Calculations on tetragonal Ti2RuAl [P4/mmm] with GGA-PBE yield a volume per atom of 15.4 Å³/atom.
With GGA-PBE, we obtain for trigonal CrTaNb4N6 [P3m1] (lattice fixed to that of TiTaNb4N6) a calculated VBM–CBM gap of 0.00 eV.
With PET-OMAD-S (machine-learned potential), we obtain for tetragonal RuMg [P4/mmm] a lowest Γ-point phonon frequency excluding acoustic modes (imaginary reported as negative) of 209.5 1/cm.
Calculations on rhombohedral Ge5Si9 [R3m] ((10-10) biaxial strain, ε = -1.5%) with Tersoff (force field) yield a volume per atom of 20.5 Å³/atom.
With GGA-PBEsol, we obtain for TbIn2Ga [Fm-3m] a largest on-site spin moment of 5.599 μB.
With GGA-PBE, we obtain for monoclinic Au3Pd3Sn2 [Pm] a ρ_calc of 13.24 g cm⁻³, an average nearest-neighbor distance ⟨dNN⟩ of 2.763 Å, a lattice constant a of 5.684 Å, a b-axis lattice constant of 4.415 Å, a c of 5.845 Å and a cell angle beta (conventional cell) of 101.1 °.
With PBE+D2, we obtain for V3S4Se2 [P-3m1] (+1.5% uniaxial strain along [11-20]) a calculated VBM–CBM gap of 0.00 eV.
Calculations on rhombohedral ordered In0.5Ga1.5O3 [R32] with r²SCAN yield a ΔEf of -1.98 eV per atom.
Calculations on VTiCN [R3m] with revPBE yield a mean density of states in a window of roughly ±0.2 eV centred on EF of 0.441 states/eV per atom and an average Fermi velocity of 4.103 10⁵ m/s.
Calculations on cubic perovskite PbHfO3 (input space group Pmmm, No. 47) with SevenNet-l3i5 (machine-learned potential) yield a Poisson's ratio from the Hill-averaged bulk and shear moduli of 0.287, a longitudinal wave velocity of the polycrystalline aggregate of 5.236 km/s, an aggregate shear-wave velocity VS of 2.862 km/s and a ΘD (elastic) of 391.0 K.
With MACE-MPA-0 (machine-learned potential), we obtain for Mn2Fe4CdSn [R-3m] (remark: without LO-TO splitting) an ω_max(Γ) of 224 1/cm.
With PET-MAD-S 1.6 (machine-learned potential), we obtain for orthorhombic Li3Ag2F5 [Immm] a lowest Γ-point phonon frequency excluding acoustic modes (imaginary reported as negative) of -103.7 1/cm.
Calculations on zinc-blende MgTe with DFT-LDA yield a volume per atom of 32.5 Å³/atom. When MgTe (P63mc) is measured, the volume is 33.00 Å³/atom (diffraction).
With GGA-PBE, we obtain for monoclinic ordered Zr0.5Ti0.5O2 [Pc] a Zr-site bond length averaged over the 7 nearest neighbours of 2.169 Å.
Calculations on InGaAlP3 [P3m1] with GGA-PBE yield an electron effective mass m* of 0.11 m_e.
Calculations on GeO2 [C2221] with GGA-PBEsol yield a volume per atom of 16.3 Å³/atom. In the lab, GeO2 (P42/mnm) shows a volume of 9.26 Å³/atom (diffraction).